DFT results

r2SCAN run on Gd0.5Er0.5VO4 (I41/amd), random alloy finished: volume = 13.3 Å³/atom
r2SCAN run on Ga₀.₃₆₉Al₀.₆₃₁P (F-43m), statistically disordered mixed crystal finished: volume = 20.4 Å³/atom
r2SCAN+rVV10 run on monoclinic S₂Sb (C2/m) finished: volume = 23.3 Å³/atom
r2SCAN run on monoclinic yttrium oxyorthosilicate (P2₁/c) finished: volume = 12.5 Å³/atom; vs expt.: Y2SiO5 (C2/c): volume 13.83 Å³/atom (diffraction)
r2SCAN+rVV10 run on tetragonal CCa₂Mn₂Si₂ (I4/mmm) finished: volume = 17.4 Å³/atom
r2SCAN run on Lu1.8Bi0.2Sn2O7 (Fd-3m), random alloy finished: volume = 12.5 Å³/atom
r2SCAN run on Ca2Ge0.125Si0.875O4 (Pnma), random alloy finished: volume = 13.8 Å³/atom
r2SCAN+rVV10 run on Ge4As2Te7 (R-3m) finished: volume = 27.1 Å³/atom
r2SCAN+U run on monoclinic BaMn₃O₆ (C2/m) finished: volume = 11.7 Å³/atom
r2SCAN+rVV10 run on orthorhombic AsCa₂ (Cmcm) finished: volume = 28.1 Å³/atom
r2SCAN run on Cu₂Hg₀.₅Co₀.₅SnS₄ (I-42m), statistically disordered mixed crystal finished: volume = 20.3 Å³/atom
r2SCAN+rVV10 run on rhombohedral AuTe₂Y (R3m) finished: volume = 31.0 Å³/atom
r2SCAN run on tetragonal copper iron tin sulphide (P-42m) finished: volume = 19.7 Å³/atom; vs expt.: volume 19.84 Å³/atom (diffraction)
r2SCAN run on AgBi3S5 (C2/m) finished: volume = 25.0 Å³/atom; vs expt.: volume 24.46 Å³/atom (diffraction)
r2SCAN run on tetragonal BiLu₂O₂ (I4/mmm) finished: volume = 19.0 Å³/atom
r2SCAN+rVV10 run on Pb₀.₁₃₉Cd₀.₈₆₁Se (P6₃mc), statistically disordered mixed crystal finished: volume = 29.4 Å³/atom
r2SCAN run on Mg₀.₆₂₅Zn₀.₃₇₅TiO₃ (R-3), statistically disordered mixed crystal finished: volume = 10.3 Å³/atom
r2SCAN run on orthorhombic Cu₂La₂O₅ (Pbam) finished: volume = 12.4 Å³/atom; vs expt.: volume 12.44 Å³/atom (10 K, diffraction)
r2SCAN run on AgSc₀.₂₆₇In₀.₇₃₃O₂ (R-3m), statistically disordered mixed crystal finished: volume = 14.5 Å³/atom
r2SCAN run on Fe₀.₁₂₅Ga₀.₈₇₅As (F-43m), statistically disordered mixed crystal (remark: HSE06's gap comes out narrower than the semilocal one, so one of them is wrong) finished: volume = 22.7 Å³/atom
r2SCAN+rVV10 run on YUSe4 (C2/m) finished: volume = 29.9 Å³/atom
r2SCAN+rVV10 run on monoclinic PtSe₆V₂ (C2/m) finished: volume = 20.8 Å³/atom
r2SCAN+rVV10 run on Sb₁.₄₂₉Bi₂.₅₇₁GeTe₇ (P-3m1), statistically disordered mixed crystal finished: volume = 32.9 Å³/atom
r2SCAN run on ZnSiAs1.781P0.219 (I-42d), random alloy finished: volume = 21.2 Å³/atom